CeMn₂Si₂ (space group I4/mmm) by time-dependent r2SCAN → TDDFT principal electron energy-loss peak position 16.5 eV
Gd₃FeO₆ (space group Cmc2₁) by r2SCAN+rVV10, with HSE06's ε∞ → static εr 14.4
BaSiP₂ (space group C2/c) by r²SCAN → K0 58 GPa
ikunolite (Bi4S3) (space group R-3m) by r2SCAN+D4 → K0 32 GPa
TmMoO₄Cl (201̄) (space group C2/m) by r²SCAN → γ_surf 0.46 J/m²
CaV₂(PO₄)₂F₂ (space group C2) by r2SCAN+U → ρ_calc 3.37 g/cm³, decomposition energy ΔEd (compound minus competing phases) 25 meV/atom
LuBiO2 (space group R-3m) by r²SCAN → ρ_calc 9.86 g/cm³, decomposition energy ΔEd (compound minus competing phases) 114 meV/atom, cohesive energy of the solid 5.64 eV/atom, D(EF) 0.11 per eV per atom
In2GeSe (space group I-42d) by HSEsol → enthalpy of formation -0.28 eV/atom
Cs₂TeO₄ (caesium tellurate) (space group Pnma), (001) slab by r²SCAN → γ_surf 0.20 J/m²
ZrSiO₄ (zirconium orthosilicate) (space group I4₁/amd) by r2SCAN, from the elastic constants → polycrystalline longitudinal sound velocity 8.92 km s⁻¹, S-wave velocity VS of the polycrystalline aggregate 4.79 km s⁻¹, ΘD (elastic) 708 K; vs lab value: longitudinal speed of sound = 8.935 km/s (zircon, single crystal, 298 K, Hill average from single-crystal elastic constants, ultrasonic pulse), transverse speed of sound = 4.828 km/s (zircon, single crystal, 298 K, Hill average from single-crystal elastic constants, ultrasonic pulse), Debye temperature = 725 K (zircon, derived from elastic constants)
ordered In₀.₅Ga₀.₅Bi (101) (space group P4̄m2) by PBEsol → γ_surf 0.38 J/m²
ordered Mg₀.₂Zn₀.₈O (space group P3m1) by HSE06 → highest principal lattice thermal conductivity at 300 K from the Peierls–Boltzmann equation with the HSE06 hybrid functional 40.85 W/m-K
Al2V4O9 (space group P-3c1) by r²SCAN → ρ_calc 4.68 g/cm³, decomposition energy ΔEd (compound minus competing phases) 34 meV/atom, cohesive energy of the solid 6.27 eV/atom
cubic BAs (space group F-43m) by HSE06 → computed electronic band gap 1.82 eV; vs lab value: band gap = 1.82 eV (zincblende)
GdTiSbO₆ (space group P312) by r²SCAN → volume per atom 12.8 Å³/atom
C₃O₆N₈ (001) (space group P2₁2₁2) by r2SCAN+rVV10 → γ_surf 0.15 J/m²
Ta₂Mo₂C₃ (space group C2/m) by r²SCAN → enthalpy of formation -0.41 eV/atom
NaNdBr₄ (space group P2/c) by r2SCAN+rVV10 → K0 20 GPa
FeCo₆Ga₅ (space group Cmmm) by r²SCAN → enthalpy of formation -0.19 eV/atom
TiV₂O₄ (310) (space group Fd3̄m) by r2SCAN+U → E_vac − E_VBM 3.73 eV
TiV₂C₂ (0001) (space group R3̄m) by r²SCAN → γ_surf 2.70 J/m²
Mn₃O₄ (trimanganese tetroxide) (space group I4₁/amd) by Boltzmann equation in r2SCAN+U (remark: without scattering by spins) → ratio of κph along the most conductive direction to that along the least conductive (300 K, Boltzmann equation, r²SCAN+U) 1.86, smallest principal value of the lattice thermal conductivity tensor at 300 K from the Boltzmann transport equation with r²SCAN+U 8.43 W/m-K, r2SCAN+U BTE lattice thermal conductivity κ_lat at 300 K, averaged over x, y and z 13.25 W/m-K, average κ_lat (r2SCAN+U, 300 K, grain size 20 nm) 4.99 W/m-K; vs lab value: thermal conductivity = 7.23 W/(m K) (ceramic, 310.9 K, bulk density 4.21 g/cm3, not fully dense)
Zn₃(AsO₄)₂ (zinc orthoarsenate) (space group P2₁/c) by HSE06 → static εr 12.2
Bi₂GeTe₄ (space group R3̄m) by HSE06 → computed Eg^dir 0.89 eV; vs lab value: band gap = 0.2 eV